First-principles data

formula  space group  case  functional  remark  result  experiment
(110) full-Heusler MnCu<sub>2</sub>In surface  -  t<sub>film</sub> = 6.5 Å  r²SCAN+rVV10  -  magnetization M 1.04 μB/atom  -
hexagonal Sb2Te  P-3m1  Mn substituting for Sb (site 3 of 3), 1 in 24  OFR2  -  near-Fermi-level density of states (DOS, window half-width ≈ 0.4 eV) 0.227 states/eV per atom; spin polarization ratio near the Fermi energy 20.81 %; M<sub>tot</sub> per cell 4.397 μB; highest spin moment of any atom 4.048 μB  -
CsO3  P21/c  (100) surface, 11.6 Å film  HSE06  -  CBM depth below vacuum 3.67 eV  -
(11-20) Cs<sub>2</sub>K<sub>2</sub>HgSb<sub>2</sub> surface  No. 166  t<sub>film</sub> = 15.2 Å  PBEsol+D3(BJ)  -  CBM depth below vacuum 2.31 eV  -
Si8GeCSn6  Cm  -  PBEsol  -  volume 23.7 A^3/atom  -
Ta8Rh  -  (110) film, about 14 Å thick, with Mo for the outermost Ta  HSE06  -  computed electronic band gap 0.00 eV  -
(110) Sc<sub>2</sub>NbZn surface  No. 123  t<sub>film</sub> = 4.3 Å  r²SCAN+SOC  -  work function φ 3.67 eV  -
SnGe<sub>2</sub>STe<sub>2</sub>  No. 6  In replacing Sn (next to 3 S and 3 Te), on 1 of 4 sublattice sites  r2SCAN  -  computed maximum gap around the Fermi energy 0.790 eV; computed gap between the highest occupied and lowest unoccupied levels 0.000 eV  -
Ca<sub>2</sub>Ag  No. 140  neutral O interstitial, supercell size: 24 atoms  SG4  -  near-Fermi-level density of states (DOS, window half-width ≈ 0.4 eV) 0.702 states/eV per atom  -
TaW<sub>3</sub>MoN<sub>5</sub>  No. 156  P replacing N (site 1 of 5), on 1 of 20 sublattice sites  r2SCAN  -  energy of substitution 1.27 eV  -
Ba2MgGa7  P-4m2  Ag substituting for Mg, 1 in 4  HSE06  -  energy of substitution 0.24 eV  -
LaYGa2  P4/mmm  (110) surface, 10.2 Å film  HSE06  doubtful: it includes the strain energy of another functional's geometry  γ<sub>surf</sub> 1.00 J m⁻²  -
(100) Cd<sub>3</sub>Zn<sub>2</sub>Se<sub>2</sub>Te<sub>3</sub> surface  No. 44  t<sub>film</sub> = 4.3 Å  optB88-vdW  -  VBM depth below vacuum 5.37 eV  -
Zr3Ti4As4  Immm  Ge substituting for As (8-fold site), 12.5% Ge  r2SCAN  -  lattice parameter along the a axis 3.612 angstrom; lattice parameter b 7.711 angstrom; c lattice constant 14.12 angstrom; ⟨d⟩ from the doped site to its 8 NNs 2.641 angstrom; change in average atomic volume 0.382 %  -
KAg3ZrSe2S2  Cmm2  -  PBEsol  -  direction-averaged hole mass m<sub>h</sub> (harmonic mean) 0.750 m₀; max. Γ phonon freq. (computed cell) 394.4 cm-1; ΔE<sub>mix</sub> vs. P-43m KAg<sub>3</sub>ZrSe<sub>4</sub> and P-43m KAg<sub>3</sub>ZrS<sub>4</sub> -10.55 meV per atom  -
(110) AgBi<sub>2</sub>F<sub>8</sub> surface  No. 12  t<sub>film</sub> = 3.5 Å  GAM  -  near-Fermi-level density of states (DOS, window half-width ≈ 0.2 eV) 0.406 states/eV per atom  -
SrRh<sub>2</sub>SiGe  No. 107  neutral Si-site vacancy, relative to the pure elements, supercell of 25 atoms  AM05  doubtful: it includes the strain energy of another functional's geometry  E<sub>f</sub> 3.56 eV  -
Ba<sub>2</sub>FeNbO<sub>6</sub>  No. 123  Ti replacing Nb, on 1 of 4 sublattice sites  r2SCAN  not the ground state; doubtful  energy of substitution -0.33 eV  -
(001) PdNi<sub>2</sub>B surface  No. 63  t<sub>film</sub> = 6.6 Å  HSE06  -  near-Fermi-level density of states (DOS, window half-width ≈ 0.2 eV) 0.399 states/eV per atom  -
(10-10) hexagonal Laves phase TaV<sub>2</sub> surface  -  t<sub>film</sub> = 13.1 Å  r2SCAN  -  γ<sub>surf</sub> 2.95 J m⁻²  -
Ta7VC8  P-1  B substituting for C (site 4 of 4), 1 in 16  r2SCAN  -  near-Fermi-level density of states (DOS, window half-width ≈ 0.4 eV) 0.334 states/eV per atom  -
CoNiCu<sub>2</sub>  No. 156  Ga replacing Ni (next to 3 Co, 3 Cu and 6 Ni), 25% Ga substitution  HSE06  doubtful: the cells may be in different spin or electronic states, so their differences needn't come from the stated change  near-Fermi-level density of states (DOS, window half-width ≈ 0.4 eV) 0.281 states/eV per atom; spin polarization ratio near the Fermi energy -16.54 %; M<sub>tot</sub> per cell 10.64 μB; highest spin moment of any atom 2.179 μB  -
BiTe2Br4  P-1  Sb substituting for Te (site 2 of 2), 1 in 8  HSE06+D3(BJ)  doubtful  computed maximum gap around the Fermi energy 0.841 eV  -
HfZr7Au8In4  Amm2  -  MACE-MPA-0 (machine-learned potential)  -  compression modulus 121 GPa  -
(001) IrPTe surface  No. 198  t<sub>film</sub> = 6.0 Å  LDA  -  VBM depth below vacuum 5.14 eV  -
Hf5ZrC4N2  P3m1  neutral C-on-N antisite (site 1 of 2), 48-atom cell  HSEsol  -  near-Fermi-level density of states (DOS, window half-width ≈ 0.4 eV) 0.143 states/eV per atom  -
(101) VPd<sub>3</sub>Cu<sub>2</sub> surface  No. 123  t<sub>film</sub> = 13.2 Å  PBEsol  -  computed electronic band gap 0.00 eV  -
double perovskite Sr<sub>2</sub>CaMoO<sub>6</sub>  -  -  RS-DDH  -  computed maximum gap around the Fermi energy 4.414 eV; computed gap between the highest occupied and lowest unoccupied levels 4.414 eV  optical gap 2.7 eV (at room temperature, from the onset of optical absorption)
KTlPb<sub>2</sub>Br<sub>6</sub>  No. 146  Te replacing Br (site 1 of 2), on 1 of 18 sublattice sites  HSE12s  -  computed maximum gap around the Fermi energy 1.825 eV; computed gap between the highest occupied and lowest unoccupied levels 0.919 eV; M<sub>tot</sub> per cell 1 μB; highest spin moment of any atom 0.542 μB  -
Ba<sub>6</sub>HfZr<sub>3</sub>O<sub>14</sub>  No. 38  -  r2SCAN  -  formation energy per atom -3.55 eV per atom  -
Ta<sub>2</sub>TiO<sub>6</sub>  No. 136  -  PBEsol  doubtful  lowest zone-centre optic mode frequency (negative when imaginary) 62.87 cm-1  -
RuCo<sub>2</sub>PtAl<sub>4</sub>  -  film with its surfaces parallel to the (11-20) planes, parent-cubic {110} orientation, thickness of about 8 Å, with replacement of the outermost aluminum by germanium  HSE06  -  work function φ 4.88 eV  -